DFT results

CuCo$_{7}$Ta$_{4}$ (C2/m), +1% equibiaxial strain in (100) / GGA-PBEsol / unit-cell edge length a 8.084 Å / length of lattice vector b 4.788 Å / lattice parameter c 8.284 Å / volumetric mass density 13.23 g/cm³ / mean nearest-neighbour distance 2.466 Å / shortest Cu–X distance (X in the first shell) 2.349 Å
NbTaC$_{2}$ (P$\bar{6}$), ε_[0001] = +2.25%, uniaxial / GGA-PBE / unit-cell edge length a 5.254 Å / lattice parameter c 6.157 Å / volumetric mass density 10.08 g/cm³ / mean nearest-neighbour distance 2.174 Å / shortest Ta–X distance (X in the first shell) 2.151 Å / maximum distance from Ta to its first-shell neighbors 2.213 Å
GaInSSe (P$\bar{6}$m2), at 4 GPa / PBE+D3(BJ) / unit-cell edge length a 3.714 Å / lattice parameter c 15.41 Å / volumetric mass density 5.329 g/cm³ / mean nearest-neighbour distance 2.476 Å / shortest Ga–X distance (X in the first shell) 2.374 Å / maximum distance from Ga to its first-shell neighbors 2.419 Å
Ge$_{3}$Si$_{3}$N$_{8}$ (Pm) / GGA-PBEsol / unit-cell edge length a 7.825 Å / length of lattice vector b 2.995 Å / lattice parameter c 7.832 Å / volumetric mass density 4.309 g/cm³ / mean nearest-neighbour distance 1.763 Å / lattice angle β of the conventional cell 119.6 °
NbWS2Se2 (P3m1), +1% biaxial strain in the (0001) plane / PBE+D3(BJ) / unit-cell edge length a 3.317 Å / lattice parameter c 12.30 Å / volumetric mass density 7.066 g/cm³ / mean nearest-neighbour distance 2.484 Å / shortest Nb–X distance (X in the first shell) 2.450 Å / maximum distance from Nb to its first-shell neighbors 2.588 Å
BiCuTe$_{2}$ (R$\bar{3}$m), at 6 GPa / r²SCAN / unit-cell edge length a 4.101 Å / lattice parameter c 20.33 Å / volumetric mass density 8.876 g/cm³ / mean nearest-neighbour distance 2.838 Å / shortest Bi–X distance (X in the first shell) 3.087 Å / maximum distance from Bi to its first-shell neighbors 3.087 Å
zinc-blende CdTe (F-43m) / DFT-LDA / unit-cell edge length a 6.423 Å / volumetric mass density 6.017 g/cm³ / mean nearest-neighbour distance 2.781 Å [experimental value: a = 6.48 Å (zincblende, 300 K), density 5.87 g/cm³ (zincblende)]
scandium sesquitelluride (C2/c) / GGA-PBEsol (remark: doubtful) / unit-cell edge length a 9.733 Å
CrLaGe$_{3}$ (P6$_{3}$/mmc), +3% equibiaxial strain in (11$\bar{2}$0) / GGA-PBE / unit-cell edge length a 6.329 Å / lattice parameter c 5.931 Å / volumetric mass density 6.751 g/cm³ / mean nearest-neighbour distance 2.654 Å / shortest Ge–X distance (X in the first shell) 2.539 Å / maximum distance from Ge to its first-shell neighbors 2.679 Å [experimental value: unstrained CrLaGe3 (P63/mmc): a = 6.2, c = 5.766 Å (single crystal, 295 K, single-crystal X-ray diffraction)]
ZnPb$_{2}$SeTe$_{2}$ (P3m1), at 1.5 GPa / r²SCAN / unit-cell edge length a 4.300 Å / lattice parameter c 10.96 Å / volumetric mass density 7.699 g/cm³ / mean nearest-neighbour distance 2.889 Å / shortest Pb–X distance (X in the first shell) 2.920 Å / maximum distance from Pb to its first-shell neighbors 3.454 Å
Cr$_{3}$WN$_{4}$ (P$\bar{6}$m2) / GGA-PBE (remark: doubtful) / unit-cell edge length a 2.771 Å / lattice parameter c 10.55 Å / volumetric mass density 9.366 g/cm³ / mean nearest-neighbour distance 2.061 Å / shortest W–X distance (X in the first shell) 2.118 Å / maximum distance from W to its first-shell neighbors 2.118 Å
Na3AgH4O4 (Cm), -0.75% uniaxial strain along [010] / GGA-PBEsol / unit-cell edge length a 10.89 Å / length of lattice vector b 6.891 Å / lattice parameter c 3.390 Å / volumetric mass density 3.293 g/cm³ / mean nearest-neighbour distance 1.427 Å / shortest Ag–X distance (X in the first shell) 2.399 Å
Ni$_{6}$CoMn (P4/mmm), -1.6% equibiaxial strain in (001) / GGA-PBEsol / unit-cell edge length a 3.431 Å / lattice parameter c 7.125 Å / volumetric mass density 9.227 g/cm³ / mean nearest-neighbour distance 2.426 Å / shortest Co–X distance (X in the first shell) 2.426 Å / maximum distance from Co to its first-shell neighbors 2.445 Å
Ni$_{2}$Mg$_{3}$SrO$_{6}$ (Cm) / PBE+U / unit-cell edge length a 13.63 Å / length of lattice vector b 3.111 Å / lattice parameter c 6.329 Å / lattice angle β of the conventional cell 103.6 °
Ga$_{2}$In$_{3}$BN$_{6}$ (P3m1), at 7.5 GPa / GGA-PBE / unit-cell edge length a 3.257 Å / lattice parameter c 16.15 Å / volumetric mass density 6.476 g/cm³ / mean nearest-neighbour distance 1.903 Å / shortest B–X distance (X in the first shell) 1.477 Å / maximum distance from B to its first-shell neighbors 1.477 Å
ZrHfC$_{2}$ (P4/mmm), ε_[001] = -0.5%, uniaxial / GGA-PBE / unit-cell edge length a 3.313 Å / lattice parameter c 4.656 Å / volumetric mass density 9.544 g/cm³ / mean nearest-neighbour distance 2.328 Å / shortest Hf–X distance (X in the first shell) 2.328 Å / maximum distance from Hf to its first-shell neighbors 2.343 Å
Sc5N4P (C2/m), -1.5% uniaxial strain along [010] / GGA-PBE / unit-cell edge length a 10.96 Å / length of lattice vector b 3.193 Å / lattice parameter c 8.432 Å / volumetric mass density 4.000 g/cm³ / mean nearest-neighbour distance 2.238 Å / shortest P–X distance (X in the first shell) 2.544 Å
Pt$_{6}$Si$_{5}$ (P2$_{1}$/m), ε_[010] = -1%, uniaxial / r²SCAN / unit-cell edge length a 6.211 Å / length of lattice vector b 3.494 Å / lattice parameter c 15.51 Å / volumetric mass density 12.96 g/cm³ / mean nearest-neighbour distance 2.398 Å / shortest Pt–X distance (X in the first shell) 2.338 Å [experimental value: unstrained Pt6Si5 (P21/m): density 13.373 g/cm³ (X-ray)]
TmFe2Al10 (Cmcm) / GGA-PBE / unit-cell edge length a 8.918 Å / length of lattice vector b 10.10 Å / lattice parameter c 8.949 Å
Ni$_{2}$PdGeSi$_{2}$ (P4mm), at 4 GPa / GGA-PBEsol / unit-cell edge length a 3.197 Å / lattice parameter c 14.61 Å / volumetric mass density 7.842 g/cm³ / mean nearest-neighbour distance 2.325 Å
IrNi2Au (Pmmm), at 3 GPa / GGA-PBE / unit-cell edge length a 2.725 Å / length of lattice vector b 3.546 Å / lattice parameter c 5.551 Å / volumetric mass density 15.68 g/cm³ / mean nearest-neighbour distance 2.570 Å / shortest Ir–X distance (X in the first shell) 2.563 Å
Li5HfP3 (C2/c) / GGA-PBE / unit-cell edge length a 13.31 Å / length of lattice vector b 6.021 Å / lattice parameter c 8.438 Å / volumetric mass density 3.174 g/cm³ / mean nearest-neighbour distance 2.535 Å / lattice angle β of the conventional cell 108.6 °
monoclinic HfNbV2O8 (C2/m, monoclinic), +1.2% biaxial strain in the (100) plane / GGA-PBE / unit-cell edge length a 9.237 Å / length of lattice vector b 6.227 Å / lattice parameter c 4.751 Å / volumetric mass density 6.092 g/cm³ / mean nearest-neighbour distance 2.000 Å / shortest Nb–X distance (X in the first shell) 1.995 Å
InSc$_{4}$YN$_{6}$ (C2/m) / GGA-PBEsol / unit-cell edge length a 5.585 Å / length of lattice vector b 9.758 Å / lattice parameter c 5.582 Å / volumetric mass density 5.410 g/cm³ / mean nearest-neighbour distance 2.225 Å / lattice angle β of the conventional cell 109.3 °